| formula | space group | method | result | lab value |
|---|---|---|---|---|
| ZrGeTe | #129 | AM05 | calculated band gap 0.00 eV | band gap = 0 eV (tetragonal ZrSiS-type (PbFCl-type), metallic, no gap) |
| Cd8Se7Te | #12 | r2SCAN | volume 23.8 Å³ per atom | - |
| TaMnSi | #46 | PBE | net magnetic moment 0.00 μB per atom | - |
| PbSi2C2Sn | P3m1 | SevenNet-l3i5 (machine-learned potential) | lowest optical phonon at the zone centre (negative if imaginary) 25.18 cm⁻¹ | - |